AgGaTeSe [Pm, monoclinic] by DFT-LDA -> formation enthalpy -0.17 eV atom⁻¹
CrNbC2 [P-6m2, hexagonal] by PET-OMat-S (machine-learned potential) -> formation enthalpy -0.03 eV atom⁻¹
NaLiNb2Se6 [R3, rhombohedral] by PBE+D2 (remark: doubtful: it includes the strain energy of another functional's geometry) -> formation enthalpy -0.73 eV atom⁻¹
CoNi2Si6 [I4/mmm, tetragonal] by GGA-PBE (remark: doubtful: it includes the strain energy of another functional's geometry) -> formation enthalpy -0.40 eV atom⁻¹
Sr2HfPbO6 [I4/m, tetragonal] by GGA-PBE (remark: doubtful: it includes the strain energy of another functional's geometry) -> formation enthalpy -2.51 eV atom⁻¹
LiInTaP3 [Ama2, orthorhombic] by PET-MAD-S 1.6 (machine-learned potential) (remark: doubtful: it relaxed to a cell whose proportions differ from the given one's by over 8%) -> formation enthalpy -0.31 eV atom⁻¹
Ga2AsSb [R3m, rhombohedral] by GGA-PBE -> formation enthalpy -0.23 eV atom⁻¹
Pt3NiAl4 [R3, rhombohedral] by MACE-MPA-0 (machine-learned potential) -> formation enthalpy -0.95 eV atom⁻¹
LiLaSn2O6 [Fm-3m, cubic] by PBEsol+D3(BJ) (remark: doubtful: it includes the strain energy of another functional's geometry) -> formation enthalpy -2.11 eV atom⁻¹
hafnium titanate [Cmmm, orthorhombic] by r2SCAN+D3(BJ)-ATM -> formation enthalpy -3.53 eV atom⁻¹ [experiment: HfTiO4 (orthorhombic alpha-PbO2 type, disordered, Pbcn): formation enthalpy -2034 kJ/mol (powder, 298 K, oxide-melt solution calorimetry with tabulated oxide enthalpies)]
Ge2TiSnO6 [P4mm, tetragonal] by WC (remark: doubtful: it includes the strain energy of another functional's geometry) -> formation enthalpy -1.77 eV atom⁻¹
orthorhombic cadmium diphosphide by r2SCAN+D3(BJ) (remark: doubtful: it includes the strain energy of another functional's geometry) -> formation enthalpy -0.18 eV atom⁻¹
Ba2Mn2Sb2O [P63/mmc] by GGA-PBE (remark: not the ground state; doubtful: it includes the strain energy of another functional's geometry) -> formation enthalpy -0.95 eV atom⁻¹
mercury(II) sulfide [P6_3mc, hexagonal], initial space group P63mc, form 2 by r2SCAN+D3(BJ) -> formation enthalpy -0.23 eV atom⁻¹ [experiment: HgS (P3121): formation enthalpy -58.16 kJ/mol (298 K, red form)]
SnPbZr2O6 [Pmm2] by GGA-PBE -> formation enthalpy -2.43 eV atom⁻¹
InGaPAs [Cm, monoclinic] by GGA-PBE -> formation enthalpy -0.30 eV atom⁻¹
SrZnSbF [P4/nmm, tetragonal] by SevenNet-0+D3(BJ) (machine-learned potential) -> formation enthalpy -1.80 eV atom⁻¹
CrMnTe2 [P-3m1, trigonal] by GGA-PBE -> formation enthalpy -0.06 eV atom⁻¹
TiNi2Cu [Fm-3m, cubic] by GGA-PBE -> formation enthalpy -0.29 eV atom⁻¹
Mg2Zn3Te5 [R3m, rhombohedral] by r²SCAN (remark: doubtful: it includes the strain energy of another functional's geometry) -> formation enthalpy -0.74 eV atom⁻¹
CuCrTe2 [P-3m1] by AM05 (remark: doubtful: it includes the strain energy of another functional's geometry) -> formation enthalpy 0.05 eV atom⁻¹
TeMoO6 [P4/mmm] by GGA-PBE -> formation enthalpy -1.26 eV atom⁻¹
Pb5SeTe4 [I4/mmm, tetragonal] by GGA-PBE (remark: doubtful: it includes the strain energy of another functional's geometry) -> formation enthalpy -0.42 eV atom⁻¹
BaSrNb2O6 [P4/mmm, tetragonal] by GGA-PBE (remark: doubtful: it includes the strain energy of another functional's geometry) -> formation enthalpy -2.93 eV atom⁻¹